Simulation summary

| formula | symmetry | case | method | remark | result | measured |
|---|---|---|---|---|---|---|
| Ga3InSe3Te | P3m1 | at 1.5 GPa | PBE+D3(BJ) | - | ΔV/V0 -4.523 % | - |
| Cu2FeSnSe4 | I-42m | - | DFT-HSE06 | - | net spin moment 0.0 μB per atom | - |
| AlGaN2 | P3m1 | -1.5% uniaxial strain along [1-100] | PBE0@PBE | - | computed smallest valence-to-conduction band gap at the same k-point 4.613 eV | - |
| Pb6SiSn3 | R3m | - | PET-OMAD-S (machine-learned potential) | - | Voigt–Reuss–Hill shear modulus 12.12 GPa; Hill Young's modulus EH 32.56 GPa; C11 51.11 GPa; C12 25.73 GPa; C13 24.57 GPa; C33 59.19 GPa | - |
| double perovskite barium magnesium tungstate | Fm-3m | -1.6% biaxial strain in the (001) plane | DFT-PBEsol | - | strain energy 5.742 meV atom⁻¹; average in-plane stress (tensile positive) -4.254 GPa | - |
| CdCl6Cs2Pb | Fm-3m | - | PET-MAD-S 1.6 (machine-learned potential) | - | bulk modulus B0 29 GPa | - |
| MoO9W2 | Cmmm | +0.75% biaxial strain in the (001) plane | DFT-PBE | - | longest center-to-vertex distance in the Mo coordination polyhedron 1.924 Å; strain component in the direction normal to (001) -0.088 % | - |
| ceria (CeO2) | Fm-3m | -2% biaxial strain in the (111) plane | DFT-PBEsol | - | a-axis lattice constant 5.369 Å; volumetric mass density 7.396 g cm⁻³; mean nearest-neighbour (NN) spacing 2.305 Å; shortest Ce–neighbor distance in the first coordination shell 2.305 Å; longest center-to-vertex distance in the Ce coordination polyhedron 2.383 Å; strain component in the direction normal to (111) 2.338 % | unstrained CeO2 (Fm-3m): a = 5.422 Å (powder X-ray diffraction); unstrained CeO2 (fluorite, Fm-3m): density = 7.216 g/cm³ (299 K, X-ray density) |
| HfZrPtAl | F-43m | - | DFT-PBEsol | - | atomic volume 18 Å^3/atom | - |
| GeSe4Te | Cmmm | at 1.5 GPa | DFT-PBEsol | - | atomic volume 26 Å^3/atom | - |
| SnGeS2 | Cmc21 | - | rev-vdW-DF2 | - | volumetric mass density 4.563 g cm⁻³; mean nearest-neighbour (NN) spacing 2.485 Å; a-axis lattice constant 5.656 Å; unit-cell edge length b 5.749 Å; c-axis length 11.43 Å; average first-shell bond length around the S site 2.513 Å | - |
| GeSi5 | I-4m2 | - | DFT-PBEsol | without LO-TO splitting | top zone-centre optical mode 496 cm^-1 | - |